DFT results

Within DFT-PBEsol, NaNCO in R3m (+1% biaxial strain in the (0001) plane) is found to have a volume of 14 Å³ per atom. Experiment gives unstrained NaNCO (R3m) a volume of 13.93 Å³/atom (diffraction).

Within optB88-vdW, B2NP in P-4m2 (ε_[001] = +1.5%, uniaxial) is found to have an energy relative to the unstrained cell of 2.787 meV/atom and a uniaxial stress, positive in tension of 6.651 GPa.

Within PET-MAD-S 1.6 (machine-learned potential), BGaP2 in P-4m2 (remark: doubtful: the cell and its end members may not have kept one structure) is found to have an energy of mixing from BP and GaP in the F-43m structure of 223.3 meV/atom.

Within DFT-PBEsol, AlInN2 in P3m1 is found to have a lattice constant a of 3.307 Å, a lattice constant c of 5.454 Å, a density of 5.459 g/cm³, a mean distance to the nearest neighbour of 1.954 Å, a shortest distance from In to its first shell of neighbours of 2.096 Å and a longest distance from In to its first shell of neighbours of 2.178 Å.